First-principles data

## ordered CuIn0.5Al0.5Se0.5S1.5 (P1)
DFT-HSE06 results
theoretical smallest valence-to-conduction band separation at the same k-point: 1.93 eV
mass density: 4.42 g/cc
energy above the convex hull of competing phases: 24 meV/atom

## HgBa(2 1 1) (Pm-3m)
DFT-r2SCAN results
electron work function: 2.39 eV

## Au6Pd(10-17) (R-3m)
DFT-PBEsol results
electron work function: 5.28 eV

## Al3CoO6 (R3)
DFT-HSE06 results
cell volume per atom: 8.4 Å³/atom

## Ti3Te2 (I4/mmm)
r2SCAN+rVV10 results
mass density: 6.01 g/cc
energy above the convex hull of competing phases: 76 meV/atom
E_coh: 4.59 eV atom⁻¹
Fermi-level density of states: 0.68 per eV per atom

## cryolite-type CuNa3F6
r2SCAN+U+rVV10 results
shear modulus G: 29 GPa
Young's modulus E: 75 GPa

## Bi4GeTe6S (P-3m1)
r2SCAN+rVV10 results
cell volume per atom: 32.2 Å³/atom

## orthorhombic MgLiN
evGW0 results
theoretical band gap E_g: 4.33 eV
experiment: MgLiN (alloy, Fm-3m): band gap 3.3 eV

## Cu4La3Si4 (Immm)
DFT-r2SCAN results
cell volume per atom: 19.1 Å³/atom

## Sc3SbSe2 (P-3m1)
DFT-r2SCAN results
cell volume per atom: 22.0 Å³/atom

## Nb2Te (C2/m)
r2SCAN+D4 results
shear modulus G: 45 GPa
Young's modulus E: 120 GPa

## antiperovskite PbSr3O (Pm-3m)
DFT-r2SCAN results
bulk modulus K: 47 GPa

## ZrIr7N16 (P1)
DFT-r2SCAN results
mass density: 12.18 g/cc
energy above the convex hull of competing phases: 387 meV/atom
E_coh: 5.31 eV atom⁻¹
Fermi-level density of states: 0.18 per eV per atom

## HoTlTe2 (R-3m)
r2SCAN+rVV10 results
bulk modulus K: 37 GPa

## SnCdCu2TeSe3(1 0 -1) (Cm)
r2SCAN+rVV10 results
surface formation energy: 0.52 J m⁻²

## Ag2BeSnTe4 (I-42m), (102) surface
r2SCAN+rVV10 results
surface formation energy: 0.42 J m⁻²